DFT results

Task: estimate the PBE result for a 2D sheet of Si<sub>3</sub>C<sub>5</sub>.
Answer: unit-cell edge length a 3.021 Å, b-axis length 5.212 Å, avg. NN distance r<sub>NN</sub> 1.593 Å and thickness between the outermost atoms 3.213 Å

Task: estimate the r2SCAN result for BaCa2Ti3O9 (Cmmm) (at 4.5 GPa).
Answer: unit-cell edge length a 5.496 Å, b-axis length 16.41 Å, cell parameter along the c axis 3.874 Å, density ρ 4.801 g/cc, avg. NN distance r<sub>NN</sub> 2.078 Å and shortest O–X distance (X in the first shell) 1.911 Å

Q: What does LDA give for tetragonal Hg<sub>2</sub>CdMg<sub>2</sub>Te<sub>5</sub> (I-4m2) ((110) in-plane biaxial strain of -1.5%)?
A: The unit-cell edge length a is 4.574 Å, the cell parameter along the c axis is 31.30 Å, the density ρ is 6.089 g/cc, the avg. NN distance r<sub>NN</sub> is 2.765 Å, the shortest Hg–X distance (X in the first shell) is 2.787 Å and the d<sub>max</sub> from Hg to its first coordination shell is 2.790 Å.

When Au (Fm-3m) is measured, a = 4.078 Å (fcc, 298 K) and the density is 19.3 g/cm³ (fc cubic, 293 K).
Task: estimate the LDA result for gold.
Answer: unit-cell edge length a 4.054 Å, density ρ 19.64 g/cc and avg. NN distance r<sub>NN</sub> 2.867 Å

Q: What does PBE give for monoclinic ZnBe<sub>5</sub>O<sub>6</sub> (Cm)?
A: The unit-cell edge length a is 14.79 Å, the b-axis length is 2.780 Å, the cell parameter along the c axis is 4.564 Å, the density ρ is 3.652 g/cc, the avg. NN distance r<sub>NN</sub> is 1.672 Å and the conventional-cell β is 90.12 deg.

Q: What does PBEsol give for tetragonal TiHfPb<sub>2</sub>O<sub>6</sub> (P4mm) ((110) in-plane biaxial strain of -1.6%)?
A: The unit-cell edge length a is 5.618 Å, the cell parameter along the c axis is 4.120 Å, the density ρ is 9.410 g/cc, the avg. NN distance r<sub>NN</sub> is 2.040 Å, the shortest Pb–X distance (X in the first shell) is 2.533 Å and the d<sub>max</sub> from Pb to its first coordination shell is 2.842 Å.

Task: estimate the r2SCAN result for tetragonal Zn<sub>3</sub>CdO<sub>4</sub> (P-4m2).
Answer: unit-cell edge length a 3.295 Å, cell parameter along the c axis 9.500 Å, density ρ 5.999 g/cc and avg. NN distance r<sub>NN</sub> 2.007 Å

As measured, Si2N2O (Cmc21) has a = 8.891, b = 5.478, c = 4.83 Å (diffraction, on the paper's own axes) and a density of 2.84 g/cm³ (sinoite).
Task: estimate the PBE result for sinoite (disilicon dinitride oxide).
Answer: unit-cell edge length a 8.963 Å, b-axis length 5.549 Å, cell parameter along the c axis 4.897 Å, density ρ 2.732 g/cc and avg. NN distance r<sub>NN</sub> 1.677 Å

Q: What does PBEsol give for orthorhombic FeSnGe (Ima2) (spin-polarized, FM)?
A: The unit-cell edge length a is 5.061 Å, the b-axis length is 6.179 Å, the cell parameter along the c axis is 6.149 Å, the density ρ is 8.539 g/cc and the avg. NN distance r<sub>NN</sub> is 2.587 Å.

In experiments on PtAs2 (Pa-3), a = 5.967 Å (pyrite type, X-ray diffraction) and the density is 10.6 g/cm³ (sperrylite, printed as specific gravity).
Q: What does PBEsol give for sperrylite (platinum diarsenide)?
A: The unit-cell edge length a is 5.983 Å, the density ρ is 10.70 g/cc and the avg. NN distance r<sub>NN</sub> is 2.450 Å.

Q: What does PBEsol give for hexagonal Mo<sub>2</sub>VN<sub>3</sub> (P-6m2) ((11-20) in-plane biaxial strain of +2.4%)?
A: The unit-cell edge length a is 2.838 Å, the cell parameter along the c axis is 16.95 Å, the density ρ is 8.164 g/cc, the avg. NN distance r<sub>NN</sub> is 2.133 Å, the shortest Mo–X distance (X in the first shell) is 2.167 Å and the d<sub>max</sub> from Mo to its first coordination shell is 2.197 Å.

Task: estimate the PBE result for monoclinic RbCsI<sub>8</sub> (Pc).
Answer: unit-cell edge length a 10.73 Å, b-axis length 9.131 Å, cell parameter along the c axis 11.52 Å, density ρ 3.941 g/cc, avg. NN distance r<sub>NN</sub> 3.112 Å and conventional-cell β 112.9 deg

Task: estimate the PBEsol result for tetragonal InSc<sub>2</sub>BiN<sub>4</sub> (P4/mmm) ((001) in-plane biaxial strain of -2%).
Answer: unit-cell edge length a 4.582 Å, cell parameter along the c axis 4.784 Å, density ρ 7.764 g/cc, avg. NN distance r<sub>NN</sub> 2.291 Å, shortest Sc–X distance (X in the first shell) 2.291 Å and d<sub>max</sub> from Sc to its first coordination shell 2.392 Å

Task: estimate the PBEsol result for tetragonal FeCdO<sub>2</sub> (P4/mmm).
Answer: unit-cell edge length a 3.827 Å, density ρ 7.253 g/cc and avg. NN distance r<sub>NN</sub> 2.053 Å

In experiments on unstrained ScOs2 (MgZn2 type (C14), P63/mmc), a = 5.188, c = 8.505 Å.
Task: estimate the r2SCAN result for ScOs2 (P63/mmc) (+1.5% uniaxial strain along [1-100]) (remark: doubtful: the k-mesh, or the interpolation on it, may be too coarse).
Answer: unit-cell edge length a 5.219 Å and cell parameter along the c axis 8.531 Å

Task: estimate the PBEsol result for monoclinic Ni<sub>5</sub>Pt<sub>3</sub>Ge<sub>3</sub>Si<sub>5</sub> (Pm) ((001) in-plane biaxial strain of +1.5%).
Answer: unit-cell edge length a 5.415 Å, b-axis length 3.530 Å, cell parameter along the c axis 11.47 Å, density ρ 9.366 g/cc, avg. NN distance r<sub>NN</sub> 2.348 Å and shortest Ni–X distance (X in the first shell) 2.243 Å